formula & space group & case & functional & remark & result & observed \\
\hline
PbPd3S4 & Pmmm & - & LAK & doubtful: it includes the strain energy of another functional's geometry & energy of formation -0.4 eV per atom & - \\
Cr$_{3}$MgSr$_{4}$O$_{10}$ & I$\bar{4}$m2, #119 & - & CHGNet 0.3.0 (machine-learned potential) & - & lowest optical phonon at the zone centre (negative if imaginary) -61.54 cm⁻¹ & - \\
Sn$_{3}$Ge$_{3}$Si$_{2}$ & P3m1, #156 & -1% biaxial strain in the (11-20) plane & DFT-PBEsol & - & volume 26 Å³ per atom & - \\
Ga$_{2}$Au & Fm$\bar{3}$m, #225 & - & PBE+D3 & - & density of states within about 0.2 eV of the Fermi level 0.312 states/eV per atom & - \\
rutile magnesium difluoride & P4$_{2}$/mnm, #136 & at 7.5 GPa & DFT-r2SCAN & - & change in volume -5.815 % & - \\
SnSi$_{5}$ & P3m1, #156 & +2.4% biaxial strain in the (0001) plane & TPSS & - & energy relative to the unstrained cell 13.98 meV/atom; mean in-plane stress, positive in tension 4.024 GPa & - \\
ScGa2BP4 & Pm & at 8 GPa & DFT-PBE & - & volume 18 Å³ per atom & - \\
cubic strontium zirconium trioxide & - & - & AM05 & - & calculated smallest direct gap 3.575 eV & - \\
TiVSi4 & Amm2 & -2.4% biaxial strain in the (010) plane & DFT-PBEsol & - & volume 13 Å³ per atom & - \\
ZnS & P63mc & -1% biaxial strain in the (0001) plane & DFT-PBEsol & - & strain normal to the (0001) plane 0.663 % & - \\
SiGe$_{5}$N$_{8}$ & Pm, #6 & +0.75% shear strain between [010] and [001] & DFT-PBE & - & energy relative to the unstrained cell 0.191 meV/atom; shear stress 0.521 GPa & - \\
PrRu3B2 & P6/mmm & -2% biaxial strain in the (0001) plane & SevenNet-0 (machine-learned potential) & - & volume 13 Å³ per atom & unstrained PrRu3B2 (P6/mmm): volume = 13.38 Å³/atom (diffraction) \\